Calculated properties

RuCoAl in F-43m | rMS-RPBEl | density of electronic states g(E) within roughly 0.4 eV on either side of the Fermi level: 0.703 states/eV per atom | spin polarization near the Fermi level: -13.65 % | max. atomic spin moment ms: 1.793 μB
Mg4In3 in P63/m, Pb substituting for Mg (next to 9 In and 3 Mg), 1 in 16 | AM05 | density of electronic states g(E) within roughly 0.4 eV on either side of the Fermi level: 0.441 states/eV per atom
MgSc4Ag2Zn intermetallic in R-3m, In_Mg, 1 in 4 | DFT (r2SCAN) | density of electronic states g(E) within roughly 0.4 eV on either side of the Fermi level: 0.854 states/eV per atom
MgAu5Ag2 intermetallic in C2/m, neutral Ag_Mg, 32-atom cell | DFT (r2SCAN) | density of electronic states g(E) within roughly 0.4 eV on either side of the Fermi level: 0.276 states/eV per atom
L21 AlFeCo2 | DFT (r2SCAN) | density of electronic states g(E) within roughly 0.4 eV on either side of the Fermi level: 0.378 states/eV per atom | spin polarization near the Fermi level: -2.96 % | max. atomic spin moment ms: 2.947 μB; vs experiment: CoFe0.5Al0.5 (Pm-3m): ordered moment = 2.68 μB (film, 10 nm, for Fe, 300 K, XMCD sum rules)
tantalum molybdenum selenide TaMoSe4 in Pmma | rVV10 | density of electronic states g(E) within roughly 0.4 eV on either side of the Fermi level: 0.574 states/eV per atom | Voigt–Reuss–Hill shear modulus: 26.22 GPa | Hill Young's modulus EH: 66.20 GPa | νH: 0.262
WVS3Se in P3m1, I substituting for S (site 1 of 6), 1 in 18 | HSE06+D3(BJ) (remark: doubtful: the cell isn't fully relaxed) | density of electronic states g(E) within roughly 0.4 eV on either side of the Fermi level: 0.183 states/eV per atom | spin polarization near the Fermi level: -18.80 % | total spin moment ms of the cell: 6.016 μB | max. atomic spin moment ms: 1.176 μB
Co7Al12 intermetallic in P-1, Ge_Al (site 4 of 6), 1 in 24 | DFT (r2SCAN) | density of electronic states g(E) within roughly 0.4 eV on either side of the Fermi level: 0.503 states/eV per atom
BaPd2Cu3 intermetallic in P6/mmm, Au_Pd, 1 in 12 | optB88-vdW | density of electronic states g(E) within roughly 0.4 eV on either side of the Fermi level: 0.305 states/eV per atom
titanium antimonide Ti3Sb in I4/mmm, neutral O_i, 36-atom cell | DFT (PBEsol) | density of electronic states g(E) within roughly 0.4 eV on either side of the Fermi level: 1.200 states/eV per atom | total spin moment ms of the cell: 0.001 μB | max. atomic spin moment ms: 0.000 μB
tantalum selenide TaSe2 in P-6m2, I_Se (site 1 of 4), 1 in 24 | rVV10 | density of electronic states g(E) within roughly 0.4 eV on either side of the Fermi level: 0.667 states/eV per atom
RuCo3CuAl3 intermetallic in P4mm | hybrid DFT (HSE06) | density of electronic states g(E) within roughly 0.4 eV on either side of the Fermi level: 0.298 states/eV per atom | spin polarization near the Fermi level: -15.10 % | max. atomic spin moment ms: 2.173 μB
Ge5SiC in Imm2, In substituting for Ge (site 7 of 10), 10% In | DFT (PBEsol) (remark: doubtful) | density of electronic states g(E) within roughly 0.4 eV on either side of the Fermi level: 0.178 states/eV per atom
Ti5Ru intermetallic in P6_3/mmc | hybrid DFT (HSE06) | density of electronic states g(E) within roughly 0.4 eV on either side of the Fermi level: 1.009 states/eV per atom
ruthenium zinc oxide Ru2ZnO6 in P4_2/mnm, Mo_Ru, 1 in 8 | vdW-DF2 (remark: doubtful: the average over energy may be far from the value at the Fermi level itself, and can even change the other way) | density of electronic states g(E) within roughly 0.4 eV on either side of the Fermi level: 0.554 states/eV per atom
W2Mo5 intermetallic in I4/mmm, neutral V_Mo (next to 4 Mo and 4 W), 35-atom cell | r²SCAN+D3(BJ) | density of electronic states g(E) within roughly 0.4 eV on either side of the Fermi level: 0.547 states/eV per atom
Cu3Ag4AuAl intermetallic in Cm | DFT (LDA) | density of electronic states g(E) within roughly 0.4 eV on either side of the Fermi level: 0.294 states/eV per atom
FeB-type ZrGe, Sb_Ge, 1 in 16 | TM | density of electronic states g(E) within roughly 0.4 eV on either side of the Fermi level: 0.339 states/eV per atom
Ba4Se2IBr in P2/m, neutral V_I, 32-atom cell | hybrid DFT (HSE06) | density of electronic states g(E) within roughly 0.4 eV on either side of the Fermi level: 0.429 states/eV per atom
Sc2IrCu intermetallic in P4/mmm, neutral Sc_Ir, 32-atom cell | DFT (r2SCAN) | density of electronic states g(E) within roughly 0.4 eV on either side of the Fermi level: 0.636 states/eV per atom
Mo2V2S5Se3 in Pm | r²SCAN+rVV10 | density of electronic states g(E) within roughly 0.4 eV on either side of the Fermi level: 0.496 states/eV per atom
TiRhPtPd intermetallic in P-1 | DFT (PBEsol) | density of electronic states g(E) within roughly 0.4 eV on either side of the Fermi level: 0.621 states/eV per atom | Voigt–Reuss–Hill shear modulus: 122.3 GPa | Hill Young's modulus EH: 314.9 GPa | νH: 0.287 | longitudinal wave velocity of the polycrystalline aggregate: 5.580 km s⁻¹ | shear sound speed (polycrystalline): 3.051 km s⁻¹
LuAg4 intermetallic in C2/m | hybrid DFT (HSE06) | density of electronic states g(E) within roughly 0.4 eV on either side of the Fermi level: 0.255 states/eV per atom
Y4Ir4Ga intermetallic in C2/m, neutral Ga_Ir (9-fold site), 27-atom cell | BEEF-vdW | density of electronic states g(E) within roughly 0.4 eV on either side of the Fermi level: 0.643 states/eV per atom
AgRh3Pt5 intermetallic in Fmm2 | DFT (LDA) | density of electronic states g(E) within roughly 0.4 eV on either side of the Fermi level: 1.621 states/eV per atom
Mo3WS2Te6 in Pm, Nb_Mo (site 3 of 3), 1 in 6 | optB88-vdW | density of electronic states g(E) within roughly 0.4 eV on either side of the Fermi level: 0.331 states/eV per atom
Zr3Ru4Ga intermetallic in R-3m, In_Ga, 1 in 4 | hybrid DFT (HSE06) | density of electronic states g(E) within roughly 0.4 eV on either side of the Fermi level: 0.319 states/eV per atom
Au8Cu4Bi intermetallic in C2/m, neutral V_Au (site 1 of 4), 26-atom cell | SG4 | density of electronic states g(E) within roughly 0.4 eV on either side of the Fermi level: 0.355 states/eV per atom
niobium sulfide Nb3S4 in P6_3/m | M06-SX | density of electronic states g(E) within roughly 0.4 eV on either side of the Fermi level: 0.233 states/eV per atom
CrAuSe4 in P2/m, neutral Se vacancy (next to 2 Cr and 1 Se), 24-atom cell | DFT (PBEsol) | density of electronic states g(E) within roughly 0.4 eV on either side of the Fermi level: 0.279 states/eV per atom | total spin moment ms of the cell: 0.007 μB | max. atomic spin moment ms: 2.706 μB
hexagonal Pd2Si, Al_Pd (11-fold site), 8.33% Al | DFT (PBEsol) | density of electronic states g(E) within roughly 0.4 eV on either side of the Fermi level: 0.228 states/eV per atom
Ni6Ca2GeC in R-3m, Co_Ni, 1 in 24 | DFT (PBEsol) | density of electronic states g(E) within roughly 0.4 eV on either side of the Fermi level: 0.525 states/eV per atom